Simulation summary

- Mg-Ti-Rh-Al compound MgTiRhAl in F-43m: r2SCAN elastic stiffness c44 106.7 GPa, VRH Poisson's ratio 0.292, polycrystalline P-wave velocity 6.455 km/s, polycrystalline transverse sound velocity 3.496 km/s, Debye temperature from elastic constants 470.1 K
- AlB2-type ScB2: r2SCAN average volume per atom 10.1 Å^3/atom; vs measured: volume = 10.08 Å³/atom (diffraction)
- L12 TiAl3 in Pm-3m: vdW-DF3-opt2 minimum optical phonon frequency ω_min at the Γ point (imaginary modes negative) 254.4 cm⁻¹
- MgScY in I4mm: BEEF-vdW average volume per atom 26.4 Å^3/atom
- CuAl2-type AgIn2, -4.5% biaxial strain in the (110) plane, other dimensions held: HISS near-Fermi-level density of states (DOS, window half-width ≈ 0.2 eV) 0.252 states/eV per atom, E_strain 42.39 meV atom⁻¹, half-trace of the in-plane stress tensor (compression negative) -8.025 GPa
- gallium aluminum nitride GaAl2N3 in Immm, -2.4% uniaxial strain along [010], other dimensions held: PBEsol E_strain 7.245 meV atom⁻¹, uniaxial stress (tension positive) -11.43 GPa
- Mg-Hg-Sn compound Mg2HgSn in Fm-3m: vdW-DF2 GH 8.36 GPa, Hill-averaged Young's modulus 23.11 GPa, elastic stiffness c11 58.14 GPa, elastic stiffness c12 19.95 GPa, elastic stiffness c44 4.45 GPa, VRH Poisson's ratio 0.382
- ZnAlCl4 in P-1: SevenNet-l3i5+D3(BJ) (machine-learned potential) average volume per atom 26.8 Å^3/atom
- BiInSb2S6 in R3m: SevenNet-l3i5+D3(BJ) (machine-learned potential) minimum optical phonon frequency ω_min at the Γ point (imaginary modes negative) 26.16 cm⁻¹
- Ti-Ru-Cu compound Ti2RuCu in Fm-3m: HSE06 E_f -0.44 eV atom⁻¹
- Er-Mn-Co compound ErMnCo4 in F-43m: HSE06 near-Fermi-level density of states (DOS, window half-width ≈ 0.2 eV) 0.328 states/eV per atom, spin polarisation of the electronic states near the Fermi level 4.02 %, largest single-site spin moment (m_max) 4.192 Bohr magnetons
- InGa2N2Sb in P1: PBEsol (remark: doubtful: it relaxed to a cell whose proportions differ from the given one's by over 8%) average volume per atom 17.1 Å^3/atom
- B1 InN, +3% uniaxial strain along [110], other dimensions held: HSE06 avg. NN distance rNN 2.319 Å, smallest first-neighbour distance of indium 2.319 Å, maximum first-shell In–neighbour separation r_max 2.354 Å
- iridium nickel silicide IrNiSi4 in R-3m: PBEsol theoretical VBM–CBM gap 0.00 eV
- barium manganese zinc fluoride BaMnZnF6 in P312: MACE-MPA-0 (machine-learned potential) (remark: without LO-TO splitting) maximum zone-center phonon frequency (no LO-TO splitting) 404 cm⁻¹
- Pd3Ni3Ge2Si in P-62m: PBEsol theoretical VBM–CBM gap 0.00 eV